crystal & space group & system & functional & remark & result & experiment \\
\hline
C4Hf3Zr & Pm-3m, no. 221 & - & rev-vdW-DF2 & doubtful: it includes the strain energy of another functional's geometry & energy of mixing from ZrC and HfC in the Fm-3m structure 5.172 meV/atom & - \\
hcp Li & P63/mmc & +3% uniaxial strain along [0001] & PBEsol & - & density 0.555 g/cm³ & unstrained Li (hcp, P63/mmc): density 0.544 g/cm³ (78 K, X-ray diffraction) \\
clausthalite (PbSe) & - & - & PBE & - & shear modulus (Hill average) 27.22 GPa; Young's modulus (Hill average) 68.70 GPa; elastic constant C11 116.7 GPa; elastic constant C12 13.79 GPa; elastic constant C44 17.26 GPa; highest zone-centre vibration of the computed cell 83.70 cm⁻¹ & shear modulus 26.2 GPa (isotropic average of measured elastic constants), Young's modulus 64.8 GPa, C11 124 GPa (cubic), C12 19.7 GPa (rock salt, 77.4 K), C44 15.53 GPa (cubic, single crystal, 298 K) \\
C2SiTi & P3m1, no. 156 & - & WC & doubtful & electron effective mass 0.26 electron masses & - \\
AlB2-type B2Sc & P6/mmm, no. 191 & (10-10)-plane biaxial strain: +1.6% & r2SCAN & - & electron-phonon coupling constant λ 0.335; electrons' mean free path at 300 K 12.14 nm & - \\
wurtzite BP & P63mc & +1.6% biaxial strain in the (11-20) plane & MACE-MPA-0+D3(BJ) (machine-learned potential) & - & volume 11.7 Å³ per atom & unstrained BP (F-43m): volume 11.77 Å³/atom (diffraction) \\
Br4K2Pd & P4/mmm, no. 123 & [001] axis strained uniaxially by +3% & SCAN & - & energy relative to the unstrained cell 1.517 meV/atom; uniaxial stress, positive in tension 0.536 GPa & - \\
cubic FeSbV & - & - & HSE06 & - & calculated band gap 1.39 eV & - \\
β-LiPb & Pm-3m, no. 221 & - & PBEsol & - & density of states within about 0.2 eV of the Fermi level 0.335 states/eV per atom; mean Fermi velocity 14.26 10⁵ m/s; shear modulus (Hill average) 14.41 GPa; Young's modulus (Hill average) 38.16 GPa; elastic constant C11 50.84 GPa; elastic constant C12 28.85 GPa & - \\
Zn2STe & P3m1 & - & PBEsol & - & volume 23.5 Å³ per atom & - \\
hawleyite (CdS) & - & - & PBE & - & Poisson's ratio (Hill average) 0.353; longitudinal speed of sound in a polycrystal 4.088 km/s; transverse speed of sound in a polycrystal 1.948 km/s; elastic Debye temperature 219.8 K & CdS (P63mc): longitudinal speed of sound 4.5 km/s (300 K), Debye temperature 219 K; CdS (hexagonal, P63mc): Poisson's ratio 0.38 (polycrystal, 293 K); CdS (hexagonal, point group 6mm, P63mc): transverse speed of sound 1800 m/s (single crystal, shear mode) \\
CN2Nb2Zr & I4/mmm, no. 139 & - & PET-MAD-S 1.6 (machine-learned potential) & - & volume 11.5 Å³ per atom & - \\
CGeMoW & P3m1, no. 156 & - & PBE & - & volume 13.2 Å³ per atom & - \\
AgCuIn2 & P3m1, no. 156 & - & r2SCAN & - & resistivity times mean free path, ρλ (along c) 10.05 10⁻¹⁶ Ω m² & - \\
CGe2Si & P-4m2, no. 115 & [001] axis strained uniaxially by -3% & PBE+D3 & - & volume 16.5 Å³ per atom & - \\
GaAl2PSb2 & P3m1 & - & PET-OMAD-S (machine-learned potential) & - & formation energy -0.21 eV per atom & - \\
NTaW & P3m1, no. 156 & - & PBEsol & - & density 16.60 g/cm³; mean distance to the nearest neighbour 2.129 Å; lattice constant a 3.040 Å; lattice constant c 4.736 Å; mean distance from the N site to its 6 nearest neighbours 2.136 Å & - \\
alpha-LiFeO2-type InLiO2 & - & - & PBEsol & - & formation energy -1.81 eV per atom & - \\
B1 CNb & - & 7.5 GPa & PBE & - & density of states within about 0.2 eV of the Fermi level 0.369 states/eV per atom; mean Fermi velocity 7.984 10⁵ m/s; Drude plasma energy (mean over directions) 7.450 eV; resistivity times mean free path, ρλ (mean over directions) 7.156 10⁻¹⁶ Ω m² & - \\
CuMgO2 & R3m, no. 160 & - & PBEsol & - & formation energy -1.53 eV per atom & - \\
B1 MgS & - & - & PBE0 & - & calculated band gap 4.56 eV & - \\
CdS2Zn & P-4m2, no. 115 & - & PBEsol & - & bulk modulus 70 GPa & - \\
V & Im-3m & - & PBEsol & - & electrons' mean free path at 300 K 1.525 nm & - \\
HfNi2 & Fd-3m & on the lattice of YNi2 & PBEsol & - & density of states within about 0.2 eV of the Fermi level 0.646 states/eV per atom; shear modulus (Hill average) 59.60 GPa; Young's modulus (Hill average) 153.6 GPa; elastic constant C11 196.8 GPa; elastic constant C12 83.09 GPa; elastic constant C44 61.50 GPa & - \\